1. Ni3BP (space group Pnma): r²SCAN volume 10.0 Å^3/atom
2. AsP (space group P213): r²SCAN magnetic moment per atom 0.00 μ_B/atom
3. orthorhombic Hf7Ge3O20 (space group Pban): r²SCAN mass per unit volume 9.23 g/cm3, energy relative to competing phases 18 meV per atom, E_coh per atom 6.97 eV atom⁻¹
4. orthorhombic Cu2ZnO4 (space group Imma): r²SCAN formation energy from the elements -0.78 eV atom⁻¹
5. hexagonal CsMnBr3 (space group P6_3/mmc), bands: r2scan: r²SCAN W (frontier d-orbital bandwidth) 2.59 eV, t_max (frontier d bands) 0.268 eV, frontier d-level spread 1.61 eV
6. orthorhombic NaEuSnBi (space group Amm2): r²SCAN magnetic moment per atom 0.00 μ_B/atom
7. CeNi2Al5 (space group Immm): r²SCAN mass per unit volume 4.89 g/cm3, energy relative to competing phases -22 meV per atom, E_coh per atom 4.52 eV atom⁻¹, D(E_F) 0.41 per eV per atom
8. tetragonal ordered Rb0.5Na0.5LiO (space group P4/nmm): r²SCAN rigidity modulus 20 GPa, Young's modulus of elasticity 49 GPa
9. CsNbCl6 (space group Fm-3m): PBE magnetic moment per atom 0.00 μ_B/atom
10. orthorhombic BaCaSn (space group Pnma): mBJ computed difference between the lowest direct gap and the fundamental band gap in mBJ 0.00 eV
11. orthorhombic SrVMnB6 (space group Imm2), spin polarisation off: r²SCAN mass per unit volume 4.96 g/cm3, E_coh per atom 5.63 eV atom⁻¹, D(E_F) 0.488 per eV per atom
12. xenotime-type EuAsO4: PBEsol PBEsol bandgap without the f bands for the valence state in the Hubbard-I approximation 4.0 eV
13. cubic Fe2WAl (space group Fm-3m): r²SCAN volume 12.8 Å^3/atom
14. orthorhombic Sr2Si (space group Pnma): r²SCAN computed VBM–CBM gap 0.62 eV
15. Cs3SeS2 (space group P-62m): HSE06 under pressure (with r2SCAN+rVV10's cells and pressures) HSE06 hydrostatic gap deformation potential ∂E_g/∂ln V 2.66 eV, derivative of the minimum direct HSE06 bandgap with respect to ln V 1.02 eV
16. MnCl2 (space group P42/mnm): r2SCAN+U largest altermagnetic band splitting 0.58 eV, mean altermagnetic band splitting 0.114 eV, altermagnetic (AM) stabilisation energy ΔE = min(E_non-AM) − min(E_AM) 13.5 meV per magnetic atom
17. tetragonal NaRh2GaP (space group I4mm): r2SCAN+rVV10 mass per unit volume 6.72 g/cm3, energy relative to competing phases 29 meV per atom, E_coh per atom 4.56 eV atom⁻¹, D(E_F) 0.42 per eV per atom
18. HgTlSi7As (space group R3m): HSE06 computed minimum direct band gap 0.51 eV
19. monoclinic CsMn2FeSe4 (space group P2): r²SCAN (remark: the magnetic order is undecided) magnetic moment per atom 0.62 μ_B/atom
20. pyrite-type CdSe2: r²SCAN magnetic moment per atom 0.00 μ_B/atom
21. rhombohedral DyPdPtIn (space group R-3m): PBE formation energy from the elements -0.88 eV atom⁻¹
22. Cs2PdBr5 (space group I4/mmm): HSEsol computed VBM–CBM gap 1.75 eV
23. K2FeAlO4 (space group Pc): r2SCAN+U largest local moment 3.79 Bohr magnetons, magnetisation μ_0M 0.00 T, ferromagnetic stabilization energy relative to the lowest competing magnetic order -4.9 meV per magnetic atom
24. cubic LaCoO3: PBE volume 11.2 Å^3/atom [lab value: volume = 11.15 Å³/atom (diffraction)]